Within r2SCAN, Y₅Ru₂O₁₂ (C2/m) is found to have a computed least direct gap slope with log volume of -0.51 eV, a log moment slope with log volume of 0.26 and a hydrostatic bulk modulus of 172 GPa.
Within r2SCAN, PtAu₅ (C2/m) is found to have a unscreened plasma energy of free electrons of 7.21 eV, a least unscreened plasma energy over polarisations of 6.64 eV, a plasmonic quality −ε1/ε2 at 633 nm of 0.67, a sunlight absorbed by an opaque piece of 30 %, a daylight through a 10 nm film of 32 % and a mean interband ε2 from 800 to 2500 nm of 21.
Mg₂SiO₄ (I4̄2d) was studied in r2SCAN, where its bulk over shear modulus equals 1.47, its longitudinal sound speed equals 6.13 km/s, its transverse sound speed equals 3.66 km/s, its mean sound speed equals 4.05 km/s, its Debye temperature equals 541 K and its minimum lattice thermal conductivity equals 1.5 W/(m K). Experimentally, Mg2SiO4 (Pnma) has a mean speed of sound of 5.553 km/s (measured elastic constants). Experimentally, Mg2SiO4 (forsterite, Pnma) has a longitudinal speed of sound of 8.57 km/s (298 K, Voigt-Reuss-Hill average), a transverse speed of sound of 5 km/s and a Debye temperature of 767 K (from elastic constants).
Lu₆CoBr₁₀ (P1̄) was studied in r²SCAN+rVV10, where its volume equals 28.5 Å³ per atom.
MnCoAl₅ (P4/mmm) was studied in r2SCAN, where its log moment slope with log volume equals 0.70 and its hydrostatic bulk modulus equals 110 GPa.
Within r2SCAN, HfRh₃Zn₂ (P3̄m1) is found to have an elastic constant (C11) of 314 GPa, an elastic constant (C12) of 146 GPa, an elastic constant (C13) of 130 GPa, an elastic constant (C33) of 335 GPa, an elastic constant (C44) of 67.9 GPa and an elastic constant (C14) of -15.1 GPa.
Cu₂ZnSi (R3m) was studied in r2SCAN, where its absorption of a small sphere in water (400 to 700 nm) equals 12 μm²/μm³ and its absorption of a small sphere in water (700 to 1350 nm) equals 2.9 μm²/μm³.
Ta4PtC2 (Cmcm) was studied in r2SCAN, where its colour CIELAB (L*) equals 78, its colour CIELAB (a*) equals -1, its colour CIELAB (b*) equals 6 and its colour CIELAB (C*) equals 6.
Within r2SCAN, Y₂InSn₂ (P4/mbm) is found to have a states at the Fermi level of 0.49 per eV per atom.
Cu₂Zn₄Al (Cmmm) was studied in r2SCAN, where its field gradient Vzz (Cu) equals -2.51 ×10²¹ V/m², its field gradient's asymmetry (Cu) equals 0.54, its quadrupole coupling size (Cu) equals 13.4 MHz, its highest NQR line (Cu) equals 7.00 MHz, its field gradient Vzz (Al) equals 1.29 ×10²¹ V/m² and its field gradient's asymmetry (Al) equals 0.29.
Within r2SCAN, LiPd₂AgH₂ (Cmmm) is found to have an absorption of a small sphere in water (400 to 700 nm) of 21 μm²/μm³ and an absorption of a small sphere in water (700 to 1350 nm) of 14 μm²/μm³.
Within r2SCAN, Sc₈RhIn₃ (P6₃mc) is found to have a colour CIELAB (L*) of 77, a colour CIELAB (a*) of 1, a colour CIELAB (b*) of 6 and a colour CIELAB (C*) of 6.
BaYAu₂Sb₂ (P3̄m1) was studied in r²SCAN+rVV10, where its volume equals 27.2 Å³ per atom.
C₁₃H₉BrN₂O₂ (P2₁) was studied in r²SCAN+rVV10, where its energy of formation equals -0.06 eV per atom.
AcP₅ (P2₁/m) was studied in r2SCAN, where its electron mass (at 6° from [101]) equals 0.29 m_e, its electron mass (at 2° from [10−1]) equals 0.64 m_e and its electron mass (along b) equals 0.90 m_e.
Within r2SCAN, LiSr₃RhO₆ (R3̄c) is found to have a net moment of 0.18 μB per atom.
Within r2SCAN, Sr2BiCuO6 (C2/m) is found to have a quadrupole coupling size (Bi) of 373 MHz, a highest NQR line (Bi) of 62.1 MHz, a field gradient Vzz (Cu) of -9.99 ×10²¹ V/m², a field gradient's asymmetry (Cu) of 0.05, a quadrupole coupling size (Cu) of 53.2 MHz and a highest NQR line (Cu) of 26.6 MHz.
Within r2SCAN, Y₃PtAl₃Si₂ (P6̄2m) is found to have an absorption of a small sphere in water (400 to 700 nm) of 10 μm²/μm³ and an absorption of a small sphere in water (700 to 1350 nm) of 4.1 μm²/μm³.
Rb₃In(IO₃)₆ (P1̄) was studied in r2SCAN, where its elastic constant (C44) equals 18.6 GPa, its elastic constant (C55) equals 20.8 GPa, its elastic constant (C66) equals 19.4 GPa, its elastic constant (C14) equals 0.3 GPa, its elastic constant (C15) equals -2.9 GPa and its elastic constant (C16) equals 2.9 GPa.
Within r²SCAN+rVV10, SrSnSeS (Pmm2) is found to have a computed least direct gap with spin-orbit coupling of 0.30 eV.
Na₂PbSnS₄ (Pmn2₁) was studied in r²SCAN+rVV10, where its energy of formation equals -0.89 eV per atom.
VW₁₄Mo (Cmmm) was studied in r2SCAN, where its field gradient Vzz (V) equals -0.01 ×10²¹ V/m².
C12H12N2S2 (P21/c) was studied in HSE06, where its computed band gap equals 3.68 eV.
Within r2SCAN, CaPd(BO₃)₂ (R3̄) is found to have a gap slope with pressure of 13.7 meV/GPa, a computed gap slope with log volume of -1.73 eV, a computed least direct gap slope with log volume of -2.29 eV and a hydrostatic bulk modulus of 126 GPa.